MACE-MPA-0 (machine-learned potential) gives HgIn2Se4 (Aem2) an atomic volume of 30.7 A^3/atom. In experiments on HgIn2Se4 (I-4), the volume is 28.00 Å³/atom (diffraction). DFT-PBEsol predicts that BaSnNb2O6 (barium tin niobium oxide) (P4/mmm, #123) (-3% biaxial strain in the (001) plane) has an atomic volume of 12.8 A^3/atom. MACE-MPA-0+D3(BJ) (machine-learned potential) predicts that YAlO3 (yttrium aluminum oxide) (R-3c, #167) has an atomic volume of 10.2 A^3/atom. Measurements on YAlO3 (P63/mmc) find a volume of 12.34 Å³/atom (diffraction). SevenNet-l3i5 (machine-learned potential) predicts that Pb2TiNbO6 (lead titanium niobium oxide) (P4/mmm, #123) has an atomic volume of 13.2 A^3/atom. PBE+U gives HfZr2TiO8 (P-42m) (at 10 GPa) an atomic volume of 10.6 A^3/atom. DFT-PBE gives rock salt ScN an atomic volume of 11.5 A^3/atom. Measurements on it find a volume of 11.39 Å³/atom (diffraction). DFT-PBEsol gives MgCdSSe (R3m, #160) (+2.25% uniaxial strain along [11-20]) an atomic volume of 25.5 A^3/atom. DFT-r2SCAN gives SnGe4Te5 (Cm, #8) (+1.2% biaxial strain in the (001) plane) an atomic volume of 29.4 A^3/atom. revTPSS predicts that ZrTaTi2Si4 (zirconium tantalum titanium silicide) (Pmm2, #25) (at 12 GPa) has an atomic volume of 14.3 A^3/atom. PET-MAD-S 1.6 (machine-learned potential) predicts that ZrPdSi2 (zirconium palladium silicide) (Pmn21, #31) (+2% uniaxial strain along [001]) has an atomic volume of 15.8 A^3/atom. DFT-PBEsol predicts that TaSi (tantalum silicide) (Cmmm, #65) has an atomic volume of 15.4 A^3/atom. DFT-PBE gives Mg2ScSbO2 (I4/mmm, #139) (at 4 GPa) an atomic volume of 14.7 A^3/atom. PET-OMAD-S+D3(BJ) (machine-learned potential) predicts that InGaSeTe (Cm, #8) (+1.5% biaxial strain in the (100) plane) has an atomic volume of 28.1 A^3/atom. PET-OMat-S (machine-learned potential) predicts that TiTaSiGe (Pmm2) (+1% uniaxial strain along [010]) has an atomic volume of 16.2 A^3/atom. MACE-MPA-0 (machine-learned potential) predicts that GeSi3O8 (Immm, #71) (at 8 GPa) has an atomic volume of 8.2 A^3/atom. Tersoff (force field) predicts that Ge5Si11 (Pm, #6) (-1% biaxial strain in the (010) plane) has an atomic volume of 20.5 A^3/atom. DFT-PBE gives CsCl-type RhFe an atomic volume of 13.6 A^3/atom. Experimentally, it has a volume of 13.41 Å³/atom (diffraction). PET-OMat-S (machine-learned potential) predicts that intermetallic PrYAl4 (F-43m, #216) has an atomic volume of 21.2 A^3/atom. PET-OMAD-S+D3(BJ) (machine-learned potential) gives 2H β-GaSe (at 0.5 GPa) an atomic volume of 22.6 A^3/atom. As measured, GaSe (P63/mmc) at ambient pressure has a volume of 24.24 Å³/atom (diffraction). rev-vdW-DF2 predicts that BiFeO3 (bismuth iron oxide) (P4mm, #99) (at 1 GPa) has an atomic volume of 13.0 A^3/atom. When BiFeO3 (R3c) at ambient pressure is measured, the volume is 12.48 Å³/atom (diffraction). PET-MAD-S 1.6+D3(BJ) (machine-learned potential) predicts that zinc blende ZnTe has an atomic volume of 28.0 A^3/atom. Experimentally, it has a volume of 28.08 Å³/atom (diffraction). DFT-PBEsol gives TaW2Mo2C5 (tantalum tungsten molybdenum carbide) (P-6m2, #187) an atomic volume of 10.4 A^3/atom. DFT-r2SCAN gives Au3Ag2In2Sn3 (Pm) (at 3 GPa) an atomic volume of 21.8 A^3/atom. PET-MAD-S 1.6 (machine-learned potential) predicts that C15 NbCo2 (Fd-3m) (-1.5% biaxial strain in the (110) plane) has an atomic volume of 12.1 A^3/atom. In experiments on unstrained NbCo2 (Fd-3m), the volume is 12.95 Å³/atom (diffraction). DFT-PBEsol predicts that Ga5AsSb4 (I-4m2, #119) (+2% biaxial strain in the (110) plane) has an atomic volume of 28.5 A^3/atom. EAM (force field) gives eta2-AlCu (+1% biaxial strain in the (001) plane) an atomic volume of 13.6 A^3/atom. When unstrained AlCu (C2/m) is measured, the volume is 14.03 Å³/atom (diffraction). MACE-MPA-0 (machine-learned potential) predicts that Ca2Zn3O5 (calcium zinc oxide) (Immm, #71) (at 4 GPa) has an atomic volume of 11.9 A^3/atom. DFT-PBE predicts that ErNi9Ge4 (I4/mcm) has an atomic volume of 13.1 A^3/atom. MACE-MPA-0 (machine-learned potential) predicts that W2MoN3 (tungsten molybdenum nitride) (Amm2, #38) (-1% biaxial strain in the (001) plane) has an atomic volume of 9.7 A^3/atom. DFT-PBE predicts that intermetallic SmMnCu4Ga (Pnma, #62) has an atomic volume of 15.6 A^3/atom. DFT (LDA) gives Al2PAs (P-4m2, #115) an atomic volume of 21.1 A^3/atom. SevenNet-l3i5 (machine-learned potential) gives InGaNAs (R3m, #160) an atomic volume of 19.6 A^3/atom.